First-principles data

## PbCd3Se2Te2 [Pm, #6]
B3PW91 results
calculated largest E_g near the Fermi energy: 2.051 eV
calculated HOMO-LUMO gap: 2.051 eV

## EuTiO3Cl, (100) film, about 9 Å thick, with S for the outermost O
HSE12 results
ionization energy: 7.78 eV

## Ti5In [P-62m, #189]
MACE-MPA-0 (machine-learned potential) results
C44: 37.00 GPa
Voigt-Reuss-Hill Poisson ratio ν_VRH: 0.366
speed of sound (longitudinal, polycrystalline): 5.316 km s⁻¹
S-wave velocity of the polycrystalline material: 2.440 km s⁻¹
θ_D from elastic constants: 313.0 K

## Cr2Al (10-10) [P-3m1, #164], 10.5 Å slab
PBEsol results
surface energy σ: 3.39 J/m²

## MgLaAgIn (110) [F-43m, #216], 10.3 Å slab
PET-MAD-S 1.6 (machine-learned potential) results
surface energy σ: 0.80 J/m²

## V5GaAl2 [I4/mmm], (100) surface, 7.3 Å film
HSE06 results
calculated bandgap energy: 0.00 eV

## CsOsNO3 (010) [Pnma, #62], 10.9 Å slab
MGGAC results
ionization energy: 7.38 eV

## Nb2CoSi2 (001) [C2/m, #12], 15.9 Å slab
HSE06 results
work function: 3.77 eV

## MgSc5Se6 (010) [C2/m, #12], 11.5 Å slab
GAM results
remark: doubtful: it includes the strain energy of another functional's geometry
surface energy σ: 0.62 J/m²

## TiWB2 (010) [Pmc2_1, #26], 4.5 Å slab
rev-vdW-DF2 results
remark: doubtful: it includes the strain energy of another functional's geometry
surface energy σ: 4.15 J/m²

## ScPtZn [Cmcm, #63], neutral platinum-on-scandium antisite defect (PtSc), simulation box of 36 atoms
r²SCAN results
N(E) within ~0.4 eV of E_F: 0.469 states/eV per atom

## ScGe2Sb3Te8 [Cm, #8], freestanding sheet, layer count 1
r²SCAN+rVV10 results
remark: doubtful: the gap is so narrow that the bands may be crossed or inverted
calculated bandgap energy: 0.14 eV

## In8P3As5 [R3m, #160], neutral arsenic-on-phosphorus antisite defect (AsP) (site 2 of 3), relative to the pure elements, supercell of 48 atoms
r²SCAN results
E_f: -0.06 eV

## K3Na2I5 [Immm, #71], sulfur at the iodine position (SI) (next to 4 K and 2 Na), sublattice concentration 1/15
r²SCAN+D3(BJ)-ATM results
calculated largest E_g near the Fermi energy: 3.297 eV
calculated HOMO-LUMO gap: 0.913 eV

## Ta2MoSi2 [P4/mbm]
r²SCAN results
unit cell dimension a: 6.550 Å
unit-cell edge length c: 3.538 Å

## Sr2CoOsO6 [I4/m], (100) surface, 5.5 Å film
PBEsol results
remark: doubtful
surface energy σ: 1.04 J/m²

## Ti3Pd5 [P4/mmm], Re substituting for Ti (next to 9 Pd and 5 Ti), 1 in 12
r²SCAN results
unit cell dimension a: 3.253 Å
unit-cell edge length c: 11.60 Å
⟨d_NN⟩ (dopant site, 14-fold coordination): 2.923 Å
ΔV/V (per-atom volumes): -0.361 %

## VNbO4 (010) [Cmm2, #35], 10.0 Å slab
PBEsol+DMFT results
largest paramagnetic-state d-shell local moment at long times: 1.924 μ_B
maximum instantaneous local moment of a d shell: 2.161 μ_B

## Nb2Mo3 [R-3m], (0001) surface, 9.2 Å film
r²SCAN results
N(E) within ~0.2 eV of E_F: 0.966 states/eV per atom

## Zn2BiSbO6 [R-3, #148], selenium at the oxygen position (SeO), sublattice concentration 1/18
HSE06 results
calculated largest E_g near the Fermi energy: 3.668 eV
calculated HOMO-LUMO gap: 3.668 eV

## Mo4S3Te5 [P1], Sb substituting for S (site 1 of 3), 1 in 6
rev-vdW-DF2 results
calculated HOMO-LUMO gap: 0.000 eV

## InGaTe, slab model of the (11-20) surface, approximately 8 Å thick
HSE12 results
remark: doubtful: this k-mesh is coarse for a metal
work function: 3.89 eV

## AgIn4 (110) [I4/mmm, #139], 7.0 Å slab
PBEsol results
remark: doubtful
N(E) within ~0.2 eV of E_F: 0.470 states/eV per atom

## Ga5AlN4P2 [R3, #146]
GW (G₀W₀@r²SCAN) results
calculated largest E_g near the Fermi energy: 1.563 eV
calculated HOMO-LUMO gap: 1.563 eV

## CaHgO2 [P6_3/mmc, #194]
r²SCAN+D3(BJ)-ATM results
E_form: -1.95 eV/atom

## Mg2Cd2AsSe2I [P1]
rSCAN results
remark: doubtful: it includes the strain energy of another functional's geometry
ΔH_mix relative to Cd4AsSe2I (I-4) and Mg4AsSe2I (I-4): -7.062 meV atom⁻¹

## TlSbTeO6 [P312]
SevenNet-0 (machine-learned potential) results
E_form: -1.20 eV/atom

## Cu3NiTe4 [P-43m, #215], phosphorus at the tellurium position (PTe), sublattice concentration 1/16
r²SCAN results
unit cell dimension a: 5.742 Å
⟨d_NN⟩ (dopant site, 4-fold coordination): 2.196 Å
ΔV/V (per-atom volumes): -1.611 %

## InGa2N2As [Imm2, #44]
PBEsol results
atomic volume: 15.9 Å³ per atom

## AcZn2VN4 [I-42m], neutral V-on-Ac antisite, 32-atom cell
r²SCAN results
M_tot per cell: 2 μ_B

## antifluorite Li2O, iron at the lithium position (FeLi), sublattice concentration 1/32
HSE06 results
remark: doubtful
calculated largest E_g near the Fermi energy: 2.551 eV
expt.: undoped Li2O (Fm-3m): optical gap 6.6 eV (optical absorption)

## Fe3RuGa2 [P1, #1]
HSE06 results
net magnetization: 1.58 μ_B/atom